evGW@r²SCAN run on CaSbO2Cl (space group P2_1/m, No. 11), -2% equibiaxial strain in (001) finished: calculated lowest direct band-gap energy E_dir = 6.101 eV
DFT (r2SCAN) run on CsK3H4O4 (space group P1, No. 1) finished: me* = 0.44 m0
DFT (r2SCAN) run on Ti3TaIn2 (space group P-3m1, No. 164) finished: DOS near EF (about ±0.2 eV) = 0.707 states/eV per atom, isotropically averaged Drude plasma energy = 2.727 eV, Drude plasma frequency for light polarized in the basal plane = 2.847 eV, Drude plasma energy ħω_p along the c axis = 2.469 eV, direction-averaged ρλ = 18.72 10⁻¹⁶ Ω m², in-plane ρλ product = 17.14 10⁻¹⁶ Ω m²
DFT-PBEsol run on CuAl7 (space group P-1) finished: λe-ph = 0.469, electronic mean free path ℓ at room temperature = 12.75 nm
DFT (r2SCAN) run on KAgF6 (space group R-3m), at 6 GPa finished: lattice parameter a = 7.198 Å, c-axis length = 6.801 Å, crystal density = 4.260 g/cm^3, avg. NN distance rNN = 1.976 Å, minimum distance from Ag to its nearest neighbors = 1.879 Å, largest Ag–ligand distance in the first coordination shell = 1.879 Å
DFT (LDA) run on Y3Pt2Ga (space group P4/mmm) finished: enthalpy of formation = -1.01 eV per atom
rSCAN run on chalcopyrite CuGaS2 (space group I-42d) finished: V/N = 18.7 A^3/atom; vs experimental value: volume 18.75 Å³/atom (diffraction)
DFT (r2SCAN) run on NbCu (space group Cmcm, No. 63), same cell size and shape as NbIr finished: DOS near EF (about ±0.2 eV) = 0.946 states/eV per atom, average vF = 2.749 10⁵ m/s, isotropically averaged Drude plasma energy = 3.695 eV, direction-averaged ρλ = 12.51 10⁻¹⁶ Ω m²
hybrid DFT (HSE06) run on Tl2Au2Se3S (space group Amm2), +2.4% uniaxial strain along [010], other dimensions held finished: E(ε) − E(0) = 1.518 meV per atom, tension-positive uniaxial stress = 0.715 GPa
DFT (r2SCAN) run on Hf2Sn (space group I4/mmm, No. 139) (remark: without LO-TO splitting) finished: top zone-centre optical mode = 157 cm^-1
PET-MAD-S 1.6 (machine-learned potential) run on YNbP2 (space group R-3m, No. 166) finished: lowest zone-center optical phonon frequency (negative if imaginary) = 128.6 cm^-1
DFT (r2SCAN) run on Al5C3N (space group P63mc), +0.5% uniaxial strain along [11-20] finished: lowest zone-center optical phonon frequency (negative if imaginary) = 84.63 cm^-1, mean electronic dielectric constant ε∞ = 6.487, directionally averaged long-wavelength refractive index = 2.547
HISS run on LaPd2In (space group R-3m, No. 166) finished: lowest zone-center optical phonon frequency (negative if imaginary) = 78.04 cm^-1
MACE-MPA-0 (machine-learned potential) run on Ru2CuNi (space group P4mm, No. 99) finished: V/N = 12.8 A^3/atom
rVV10 run on TlCdFBr2 (space group P2_1/m, No. 11) finished: lowest zone-center optical phonon frequency (negative if imaginary) = 34.48 cm^-1
MS0 run on Fe3Pt6MnNi2 (space group C2/m) (remark: not the ground state) finished: magnetization M = 1.48 μB/atom
PET-OMat-S+D3(BJ) (machine-learned potential) run on Al4SiC4 (space group P63mc), +2% uniaxial strain along [1-100] finished: V/N = 11.2 A^3/atom; vs experimental value: unstrained Al4SiC4 (P63mc): volume 11.20 Å³/atom (298 K, diffraction)
rVV10 run on H (space group Pa-3, No. 205), at p = 2 GPa (remark: doubtful: two programs disagree under rVV10) finished: lowest zone-center optical phonon frequency (negative if imaginary) = 123.7 cm^-1
DFT (r2SCAN) run on Sn4GeSi3 (space group Cm, No. 8) finished: enthalpy of formation = 0.12 eV per atom
PET-MAD-S 1.6 (machine-learned potential) run on Ra2SrHf2O7 (space group I4/mmm), on the lattice of Ba2SrHf2O7 (remark: without LO-TO splitting) finished: top zone-centre optical mode = 791 cm^-1
HSE06+D3(BJ) run on InSeH (space group P1, No. 1) (remark: doubtful: the differences between the cells may be largely numerical noise or rounding; without LO-TO splitting) finished: top zone-centre optical mode = 4281 cm^-1
SCAN run on L12 MnPt3 (space group Pm-3m) finished: magnetization M = 1.14 μB/atom; vs experimental value: saturation moment per atom 1.03 μB (Cu3Au type, 77 K)
DFT (LDA) run on MoPd3 (space group R-3m, No. 166), sheared by +4.5% between the [1-100] and [11-20] axes finished: DOS near EF (about ±0.2 eV) = 0.971 states/eV per atom, average vF = 4.087 10⁵ m/s, E(ε) − E(0) = 4.868 meV per atom, shearing stress = 2.408 GPa
DFT (r2SCAN) run on CaRhCoP2 (space group I-4m2, No. 119) (remark: without LO-TO splitting) finished: top zone-centre optical mode = 359 cm^-1